First-principles data

Task: estimate the SevenNet-0 (machine-learned potential) result for tetragonal PdNiInBi in P4mm.
Answer: elastic constant C11 81.62 GPa, elastic constant C12 83.70 GPa, elastic constant C13 80.84 GPa, elastic constant C33 118.3 GPa and elastic constant C44 -47.04 GPa

Task: estimate the PET-OMAD-S (machine-learned potential) result for trigonal Zn2Sn4Se5Te in P3m1.
Answer: volume 24.3 Å³ per atom

Q: What does GGA-PBEsol give for Ta6CrMo5 in Immm (+1.5% biaxial strain in the (010) plane)?
A: The volume is 16.3 Å³ per atom.

Q: What does PET-OMat-S (machine-learned potential) give for orthorhombic VRu in Imma?
A: The volume is 13.6 Å³ per atom.
When VRu (Pm-3m) is measured, the volume is 13.50 Å³/atom (diffraction).

Task: estimate the LDA result for Y3InS6 in Cmc21 (-2.25% uniaxial strain along [100]).
Answer: hole mass (harmonic mean over directions) 0.581 m_e

Q: What does PET-MAD-S 1.6 (machine-learned potential) give for hexagonal ZrIrSb in P-62m?
A: The shear modulus (Hill average) is 45.52 GPa, the Young's modulus (Hill average) is 125.0 GPa, the elastic constant C11 is 225.4 GPa, the elastic constant C12 is 162.3 GPa, the elastic constant C13 is 124.2 GPa and the elastic constant C33 is 218.3 GPa.

Task: estimate the PET-OMat-S (machine-learned potential) result for orthorhombic CoRh3Cu4Al8 in Imm2 (+1.5% biaxial strain parallel to (001)).
Answer: energy relative to the unstrained cell 5.829 meV/atom and mean in-plane stress, positive in tension 4.565 GPa

Task: estimate the AM05 result for Mo4Cr3WMn4Si4 in P-43m.
Answer: computed band gap 0.00 eV

Q: What does SCAN0 give for AuCd2GaS4 in I-42m (on the lattice of AgCd2GaS4)?
A: The computed smallest direct gap is 2.192 eV.

Task: estimate the HSE result for orthorhombic Ag2SnSSe2 in Cmc21.
Answer: volume 26.9 Å³ per atom

Task: estimate the M06-SX result for monoclinic Ir3PtAl4 in P2/m.
Answer: computed band gap 0.00 eV

Q: What does r²SCAN give for Ti2InN MAX phase?
A: The volume is 14.4 Å³ per atom.

Q: What does GGA-PBEsol give for Y5AgSe8 in I-4 (+3.38% shear strain between [001] and [100])?
A: The onset of strong absorption (10 per μm) is 1.985 eV, the reflectance at 589 nm is 39.63 %, the refractive index at 589 nm is 4.296, the extinction coefficient at 589 nm is 0.644, the refractive index at 193 nm is 1.780 and the extinction coefficient at 193 nm is 2.249.

Q: What does LDA give for In2Ga4TeS3Se2 in Cm (+4.5% shear strain between [010] and [001])?
A: The computed smallest direct gap is 1.031 eV.

Task: estimate the MACE-MPA-0 (machine-learned potential) result for orthorhombic Sr2RuPdZn in Imm2.
Answer: formation energy -0.21 eV per atom

Q: What does SevenNet-0 (machine-learned potential) give for BaSi2 in P4332 (-0.75% biaxial strain in the (001) plane)?
A: The volume is 25.8 Å³ per atom.
When unstrained BaSi2 (P-3m1) is measured, the volume is 25.20 Å³/atom (diffraction).